Simulation summary

According to r²SCAN, NiLiO2 (space group P21/c) has a formation energy of -1.55 eV atom⁻¹. In the lab, NiLiO2 (R-3m) shows a formation enthalpy of -593.2 kJ/mol, or -1.537 eV/atom (powder, 298 K, high-temperature oxide melt drop solution calorimetry).
At the r²SCAN level, RbIrF7 (space group P312) shows a formation energy of -1.90 eV atom⁻¹.
At the r2SCAN+rVV10 level, RaBa2Sb2 (space group Pnma) shows a formation energy of -1.25 eV atom⁻¹.
At the r²SCAN level, GaNb2Ti2 (space group I4/mmm) shows a formation energy of -0.15 eV atom⁻¹.